DFT results

Crystal  Symmetry  System  experiment  Method  Remark  Result
FeGaAl  Pmmm, No. 47  -  -  r2SCAN meta-GGA  -  magnetic moment 0.00 μ_B/atom
AgIn3As2Se2  P-4m2, No. 115  -  -  r2SCAN meta-GGA  -  ρ 5.57 g cm⁻³; energy relative to competing phases 7 meV atom⁻¹; cohesive energy per atom 3.06 eV per atom
LiNiZn3  Cmcm  -  -  r2SCAN meta-GGA  -  mean atomic volume 12.5 Å³/atom
delafossite CuAlO2  R-3m, No. 166  -  bulk modulus 200 GPa (high-pressure X-ray diffraction)  r2SCAN meta-GGA  -  incompressibility 188 GPa
AgInSiS4  I-4, No. 82  -  -  HSE06 with spin-orbit coupling where it matters, at 300 K  -  HSE06 electron DOS mass 0.29 m₀
hcp Mg  P63/mmc, No. 194  spin-orbit: if heavy  -  isotropic Eliashberg theory in r²SCAN  -  isotropic Migdal–Eliashberg critical temperature 0.0 K
Cu2HgO4  I41/a  -  -  r²SCAN+U  -  lattice thermal conductivity along the a axis at 300 K from the Boltzmann transport equation with r2SCAN+U 4.79 W/mK; r2SCAN+U phonon thermal conductivity in the b direction at 300 K from the Boltzmann transport equation 4.79 W/mK; c-axis lattice thermal conductivity at 300 K from the Boltzmann transport equation with r2SCAN+U 6.62 W/mK; largest principal value of the r2SCAN+U BTE lattice thermal conductivity tensor at 300 K 6.62 W/mK; Λ_50 (r2SCAN+U phonon BTE, 300 K) 41.2 nm; average lattice thermal conductivity of the isotopically pure crystal at 300 K (BTE, r2SCAN+U) 5.43 W/mK
Ba5Si8O21  C2/c  start: r²SCAN, carriers: holes  -  G₀W₀@r²SCAN, with spin-orbit coupling where it matters, averaged at 300 K, over all directions  or more  average effective mass of holes in one-shot GW 50 m₀
Ag3TiTe4  Cmmm  -  -  r²SCAN+rVV10  the magnetic order is undecided  magnetic moment 0.03 μ_B/atom
HoCuAs2  P4/nmm, No. 129  -  -  r2SCAN meta-GGA  -  ρ 8.54 g cm⁻³; energy relative to competing phases -27 meV atom⁻¹; Fermi-level density of states 0.19 per eV per atom
RaAg2GeS4  I-42m, No. 121  -  -  HSE06 hybrid DFT  -  theoretical E_g 1.70 eV
Gd3SbO3  C2/m, No. 12  -  -  r2SCAN meta-GGA  -  shear modulus of elasticity 45 GPa; modulus of elasticity 118 GPa
Rb3Ag2F6  I4/mmm  -  -  r2SCAN meta-GGA  -  shear modulus of elasticity 16 GPa; modulus of elasticity 43 GPa
Nb2Cu  P4/nmm, No. 129  -  -  r2SCAN meta-GGA  -  theoretical E_g 0.00 eV
C2Cl4F2  C2/m, No. 12  -  -  r²SCAN+D4  -  ρ 2.15 g cm⁻³; energy relative to competing phases 44 meV atom⁻¹
Mn2Pd4GaSb  R-3m, No. 166  -  -  r2SCAN meta-GGA  -  incompressibility 136 GPa